DFT results

Hf₁₀VSnSb₄ (C2), P_Sb center, sublattice concentration 1/8 by r²SCAN -> cell length a 12.25 Å, b-axis length 10.93 Å, unit-cell edge length c 5.600 Å, average distance from the dopant site to its 10 nearest neighbors 2.946 Å, volume change per atom -1.503 %
In₂Al₅AsSb₆ (Imm2) by HSE -> cell length a 4.383 Å, b-axis length 4.398 Å, unit-cell edge length c 43.47 Å
Te (P3₁21), Ca_Te center, dopant: Ca, 3.7% by r²SCAN (remark: doubtful: the k-mesh, or the interpolation on it, may be too coarse) -> cell length a 4.608 Å, unit-cell edge length c 5.248 Å, average distance from the dopant site to its 2 nearest neighbors 3.173 Å, volume change per atom -10.72 %
YVO3 (Pnma), Br substituting for O (4-fold site), 1 in 24 by r²SCAN -> cell length a 5.593 Å, b-axis length 7.866 Å, unit-cell edge length c 5.329 Å, average distance from the dopant site to its 4 nearest neighbors 2.519 Å, volume change per atom 4.443 %
YbCuAs2 (P4/nmm) by r²SCAN -> cell length a 3.893 Å, unit-cell edge length c 9.755 Å, density ρ 8.683 g/cc, nearest-neighbor distance averaged over all atoms 2.656 Å, separation of the closest pair of atoms 2.458 Å; vs measured: a = 3.842 Å
Sc₂MnS₄ (C2/m), N_S center (4-fold site), sublattice concentration 1/16 by r²SCAN -> cell length a 13.48 Å, b-axis length 3.673 Å, unit-cell edge length c 6.339 Å, average distance from the dopant site to its 4 nearest neighbors 2.083 Å, volume change per atom -3.025 %
La₂Zn₂In₃ (P2₁/m) by r²SCAN -> cell length a 4.735 Å, b-axis length 7.437 Å, unit-cell edge length c 10.47 Å
TaNb₂C₂ (R3̄m), Sc_Nb center, sublattice concentration 1/14 by r²SCAN -> cell length a 3.162 Å, unit-cell edge length c 22.47 Å, average distance from the dopant site to its 3 nearest neighbors 2.245 Å, volume change per atom 0.612 %
Hf₄C₃S (P6₃/mmc) by r²SCAN -> cell length a 3.341 Å, unit-cell edge length c 22.68 Å
CdTaCu₄ (F4̄3m) by r²SCAN -> cell length a 6.902 Å, density ρ 11.06 g/cc, nearest-neighbor distance averaged over all atoms 2.575 Å, mean separation ⟨d⟩ between cadmium and its 16 closest neighbors 2.894 Å
L21 NbCo₂Al by GGA-PBEsol -> cell length a 5.890 Å, density ρ 7.727 g/cc, nearest-neighbor distance averaged over all atoms 2.551 Å, mean separation ⟨d⟩ between niobium and its 8 closest neighbors 2.551 Å; vs measured: a = 5.946 Å (L2_1 (Heusler))
AgSnBi (F4̄3m), Ca_Ag center, sublattice concentration 1/8 by r²SCAN -> cell length a 6.985 Å, average distance from the dopant site to its 8 nearest neighbors 3.192 Å, volume change per atom 3.532 %
SrLa2ZrO6 (R3), Ta substituting for Zr, 1 in 4 by HSE -> cell length a 6.011 Å, unit-cell edge length c 15.19 Å, average distance from the dopant site to its 6 nearest neighbors 2.066 Å, volume change per atom -0.821 %
Hg₂GeSiP₄ (I4̄), C_P center, sublattice concentration 1/20 by r²SCAN -> cell length a 5.650 Å, unit-cell edge length c 10.65 Å, average distance from the dopant site to its 4 nearest neighbors 2.088 Å, volume change per atom -2.322 %
Ta₂CN (P3m1) by r²SCAN -> cell length a 3.256 Å, unit-cell edge length c 5.892 Å, density ρ 11.90 g/cc, nearest-neighbor distance averaged over all atoms 2.040 Å, separation of the closest pair of atoms 2.038 Å
InGa₃Se₃S, Zn_Ga center (next to 1 In, 1 S and 2 Se) in a sheet, sublattice concentration 1/12 by r²SCAN -> cell length a 3.801 Å, b-axis length 6.598 Å, geometric thickness (center to center of the outermost atoms) 5.104 Å, average distance from the dopant site to its 4 nearest neighbors 2.474 Å, ΔA_atom/A_atom 0.870 %
TaPd (P4/nmm) by r²SCAN -> cell length a 3.287 Å, unit-cell edge length c 6.072 Å
Pd₈AgZn₂, (010)-oriented film, ≈10-Å-thick layer, indices in the ordered crystal's lattice basis by GGA-PBEsol -> cell length a 4.036 Å, b-axis length 11.85 Å, nearest-neighbor distance averaged over all atoms 2.579 Å, geometric thickness (center to center of the outermost atoms) 9.347 Å
RbUAuTe₃ (Cmcm) by GGA-PBEsol -> cell length a 4.309 Å, b-axis length 16.20 Å, unit-cell edge length c 11.13 Å, density ρ 7.721 g/cc, nearest-neighbor distance averaged over all atoms 2.932 Å, separation of the closest pair of atoms 2.723 Å
MgCN2 (R-3m), Sb substituting for C, 1 in 8 by HSE -> cell length a 3.325 Å, unit-cell edge length c 14.51 Å, average distance from the dopant site to its 2 nearest neighbors 1.870 Å, volume change per atom 5.437 %
Cd₂SnSe₄ (I4̄2m), Zn_Cd center, sublattice concentration 1/10 by r²SCAN -> cell length a 6.057 Å, unit-cell edge length c 11.28 Å, average distance from the dopant site to its 4 nearest neighbors 2.475 Å, volume change per atom -1.546 %
Fe₄Co₃PtNi₂ (Amm2) by GGA-PBEsol -> cell length a 3.510 Å, b-axis length 3.599 Å, unit-cell edge length c 17.81 Å, density ρ 10.52 g/cc, nearest-neighbor distance averaged over all atoms 2.474 Å, separation of the closest pair of atoms 2.452 Å
Ca₃SiO (Imma), Cr_Ca center (10-fold site), dopant: Cr, 4.17% by r²SCAN -> cell length a 6.601 Å, b-axis length 9.386 Å, unit-cell edge length c 6.602 Å, average distance from the dopant site to its 2 nearest neighbors 2.149 Å, volume change per atom -1.384 %
alpha-Ti by GGA-PBEsol -> cell length a 2.900 Å, unit-cell edge length c 4.593 Å; vs measured: a = 2.95, c = 4.72 Å (α, hcp, phase stable below 880 C)